Calculated properties

* CoAl3 [P63/mmc]: hybrid DFT (HSE06) electronic density of states near the Fermi level (within about 0.2 eV) 0.139 states/eV per atom
* In5Sn2 [C2/m, #12]: DFT (r2SCAN) calculated band-gap energy 0.00 eV
* Sr2FeIr4Ge3 [P-4m2, #115], -0.75% strain applied along the [110] axis: DFT (PBEsol) electronic density of states near the Fermi level (within about 0.2 eV) 0.585 states/eV per atom, degree of spin polarisation around E_F -33.80 %, largest on-site spin moment 2.742 μ_B, strain-induced change in total energy 0.509 meV per atom, uniaxial stress (tension positive) -1.152 GPa
* CrAsSiO [Pmmn, #59], up-down-up-down spin configuration: hybrid DFT (HSE06) net magnetic moment μ 0.00 μB/atom
* SnO2 [Pnma, #62]: DFT (r2SCAN) atomic volume 11.7 Å³ per atom [experimental value: SnO2 (P42/mnm): volume 11.92 Å³/atom (diffraction)]
* MnFe3Al4 [P4/mmm, #123]: hybrid DFT (HSE06) (remark: doubtful: it relaxed to a cell whose proportions differ from the given one's by over 8%) atomic volume 13.8 Å³ per atom
* Mn6PdPt3Ni4 [P1, #1]: DFT (r2SCAN) (remark: not the ground state) crystal density 10.81 g/cm^3, mean nearest-neighbour distance 2.549 Å, unit cell dimension a 4.759 Å, unit-cell parameter b 6.919 Å, c 6.921 Å, average distance from the Mn site to its 12 nearest neighbors 2.727 Å
* Cs2Ca2H2Cl3F [Cmme, #67]: DFT (PBEsol) enthalpy of formation -1.88 eV per atom
* Cs3MnO4 [I-42m]: MACE-MPA-0+D3(BJ) (machine-learned potential) (remark: without LO-TO splitting) maximum zone-center phonon frequency (no LO-TO splitting) 777 cm⁻¹
* W3VS6Se2 [P3m1], at 2 GPa: r2SCAN+D3(BJ) electronic density of states near the Fermi level (within about 0.4 eV) 0.090 states/eV per atom, degree of spin polarisation around E_F -50.52 %, largest on-site spin moment 0.855 μ_B
* Ba3Sc4O9 [R-3, #148], (0001) in-plane biaxial strain of -2%: DFT (PBEsol) (remark: doubtful: the cell's symmetry or starting geometry may have kept it from a lower structure) calculated band-gap energy 3.46 eV
* Hf2Co3NiSi4 [P-4m2, #115]: DFT (PBEsol) second-order elastic constant C44 114.6 GPa, Poisson's ratio (Voigt–Reuss–Hill average) 0.275, polycrystalline longitudinal sound velocity 6.116 km/s, v_t (polycrystal) 3.405 km/s, Debye temperature Θ_D from the average sound velocity 479.5 K
* Mn3Si [Fm-3m, #225], (001) in-plane biaxial strain of +1%: DFT (PBEsol) (remark: doubtful) atomic volume 10.9 Å³ per atom [experimental value: unstrained Mn3Si (Fm-3m): volume 11.67 Å³/atom (diffraction)]
* CaSeF [C2/m, #12]: DFT (r2SCAN) atomic volume 21.4 Å³ per atom
* antiperovskite Sc3InN [Pm-3m], at 3 GPa: DFT (PBEsol) atomic volume 16.8 Å³ per atom [experimental value: Sc3InN (Pm-3m) at ambient pressure: volume 17.60 Å³/atom (diffraction)]
* Cd3STe2 [P3m1, #156]: DFT (PBEsol) (remark: doubtful: the gap is so narrow that the bands may be crossed or inverted) calculated direct band gap 0.089 eV
* Ta5V2 [R-3m]: PET-OMat-S (machine-learned potential) (remark: without LO-TO splitting) maximum zone-center phonon frequency (no LO-TO splitting) 197 cm⁻¹
* Co4AgNi [P-6m2, #187]: PBEsol+DMFT largest long-lived d-shell local moment in the paramagnetic state 1.007 μ_B, maximum short-time (τ = 0) d-shell moment 1.683 μ_B, m*/m_band 2.532
* Ba2LaTaO6 [R-3, #148], under uniaxial strain of +1.5% in the [1-100] direction, other dimensions fixed: DFT (r2SCAN) strain-induced change in total energy 1.781 meV per atom, uniaxial stress (tension positive) 2.894 GPa
* Y2Pt6Al [C2/m, #12], (001) in-plane biaxial strain of -0.75%: DFT (r2SCAN) longest Y–neighbour distance in the first coordination sphere 3.729 Å, lattice strain perpendicular to the (001) planes 0.737 %
* Mg2Ir2Ga3 [C2/m, #12]: DFT (r2SCAN) enthalpy of formation -0.52 eV per atom
* BaBF5 [Pmn2_1, #31], +1.5% biaxial strain parallel to (001), zero out-of-plane strain: hybrid DFT (HSE06) mean nearest-neighbour distance 1.770 Å, shortest B nearest-neighbour distance 1.376 Å, longest B–neighbour distance in the first coordination sphere 1.417 Å
* Mo4Mn5CrCo2 [C2/m, #12]: DFT (r2SCAN) bulk modulus 298 GPa
* PtNi4 [I4/mmm, #139], without spin polarization: DFT (r2SCAN) electronic density of states near the Fermi level (within about 0.4 eV) 1.900 states/eV per atom, total energy minus that of the run with ferromagnetic starting moments 102.8 meV per Ni atom